First-principles data

Sr₃(BO₃)₂ (strontium orthoborate) in R3̄c by HSE → calculated least direct gap 6.32 eV
As1 O1 Y1 Zn1 in P4/nmm by HSE → formation energy -1.96 eV/atom
WRu7 in P-6m2 by r²SCAN → net magnetic moment 0.00 μB/atom
N6 Y1 Zr4 in Cmcm, (154) slab by r²SCAN → work function 2.68 eV
C3 Hf2 Ti2 in C2/m by r²SCAN → volume 13.0 Å³/atom
Bi2FeGaO6 in P1 by r2SCAN+U → density 7.96 g/cm³, energy above competing phases 24 meV/atom
CdTiO₃ (cadmium titanium oxide) in Pna2₁ by HSE → calculated band gap 4.03 eV; vs experimental value: CdTiO3 (phase not stated): band gap = 2.8 eV
N2 O3 Zr8 in R3̄m by r²SCAN → resistivity at 300 K of a square wire 8 nm wide in r2SCAN 105.0 μΩ cm
Sr5Sn2P6 in Pbam by r2SCAN+rVV10 → shear modulus 30 GPa, Young's modulus 76 GPa
Ag2 Mg1 S4 Si1 in Pc, (010) slab by r2SCAN+rVV10 → ionization energy 6.06 eV
Ag5 Ba2 Hg1 in Cmcm by r2SCAN+rVV10 → shear modulus 17 GPa, Young's modulus 46 GPa
Ag1 Al1 Cd1 Te3 in C222, (001) slab by r²SCAN → ionization energy 5.23 eV
alpha-beryllium dihydride by DD-r2SCANH → calculated band gap 8.28 eV
Ba2MgCoV2F14 in C2/c, temperature: 300, mass of: Mg, mass: 87.6 by Boltzmann equation in r2SCAN+U, with Mg's mass set to 87.6 → mean width of the phonons, as a share of their frequency, at 300 K by the Boltzmann equation in r2SCAN+U, with one element's mass changed 7.18 %, share of the lattice thermal conductivity that is tunnelling between modes at 300 K by the Boltzmann equation in r2SCAN+U, with one element's mass changed 60.60 %, share of the heat-carrying phonons' scattering that is by four-phonon collisions at 300 K by the Boltzmann equation in r2SCAN+U, with one element's mass changed 15.0 %, free path beyond which half of the heat is carried at 300 K by the Boltzmann equation in r2SCAN+U, with one element's mass changed 2.8 nm
C2 Hf4 N1 Zn1 in R3̄m by Ziman's formula (on r2SCAN's electron-phonon coupling, with PBEsol's spin-orbit correction) → rise of the phonon-limited resistivity with temperature at 300 K 0.418 % per K
Cu2 Hg1 S3 Se1 Sn1 in Cm by HSE → volume 22.4 Å³/atom
chalcopyrite CdSnP2 in I-42d by Boltzmann equation in r2SCAN → share of the lattice thermal conductivity that is tunnelling between modes at 300 K by the Boltzmann equation in r2SCAN 0.60 %, ratio of the lattice thermal conductivity in r2SCAN at 300 K in the best direction to that in the worst 1.04, lattice thermal conductivity in r2SCAN at 300 K in the worst direction 16.97 W/(m K), mean width of the phonons, as a share of their frequency, in r2SCAN at 300 K 0.5 %, mean lattice thermal conductivity at 300 K by the Boltzmann equation in r2SCAN 17.18 W/(m K); vs experimental value: thermal conductivity = 14 W/(m K) (chalcopyrite, 300 K)
Dy1 Zn5 in P6/mmm, (112̄2) slab by r²SCAN → work function 4.20 eV
Mg₃TeO₆ (magnesium orthotellurate) in R3̄, wavelength: 213, thickness: 1200, diameter: 40, bias: 3, gap: G0W0, bands: semilocal by G0W0@r2SCAN, with r2SCAN's spin-orbit correction → calculated band gap in the photodiode 6.35 eV
Ni6 Sn1 Zn1 in Fm3̄m by r²SCAN → bulk modulus 187 GPa
Ba2UAs3 in C2/m, (10-1) surface by r²SCAN → surface energy 0.49 J/m2
bronze-phase titania by r2SCANh → volume 11.8 Å³/atom; vs experimental value: TiO2 (P42/mnm): volume = 10.39 Å³/atom (300 K, diffraction)
Cs1 Mg1 S3 Sc1 in Cmcm by G0W0 with spin-orbit coupling → calculated band gap 4.13 eV
LiCu6 in R-3 by phonons alone in r2SCAN, at 300 K → mean free path of electrons at 300 K in r2SCAN, with any correction for spin-orbit coupling 27.5 nm, phonon-limited resistivity at 300 K in r2SCAN, with any correction for spin-orbit coupling 3.10 μΩ cm